Computed values

We ran DFT-PBEsol on Pb4SnSe2Te3 (space group Imm2) and found that its cell volume per atom is 31 Å³/atom. We ran DFT-r2SCAN on Zr5Te4 (space group I4/m) and found that its cell volume per atom is 25 Å³/atom. In the lab, Zr5Te4 (I4/m) shows a volume of 24.74 Å³/atom (293 K, diffraction).